First-principles data

We ran PBEsol on fluorite-type LuH2 in Fm-3m (+0.5% biaxial strain in the (111) plane) and found that its DOS within ~0.2 eV of EF is 0.193 states/eV per atom, its average Fermi velocity is 7.167 10⁵ m/s, its energy relative to the unstrained structure is 0.268 meV per atom and its average of the two in-plane principal stresses (tension taken as positive) is 1.140 GPa.

Experiment gives LaPd2In (P63/mmc) at ambient pressure a volume of 21.84 Å³/atom (293 K, diffraction). When LaPd2In in P63/mmc (at 8 GPa) is calculated with MS2, the atomic volume is 20.1 Å³/atom.